First-principles data

Bi2I4O13 (P212121); r2SCAN; E_f: -0.61 eV/atom
Ba6BiB3S12 (P21/c); LDA; E_f: -1.49 eV/atom
LiAl(PO4)(OH) (P-1); BLYP; E_f: -2.40 eV/atom
zabuyelite (Li2CO3) (C2/c); PET-OMat (a learned potential that was trained on PBE), at its own relaxed structure and not DFT's; E_f: -1.92 eV/atom [experimental value: formation enthalpy -1200 kJ/mol, or -2.1 eV/atom (thermochemical compilation)]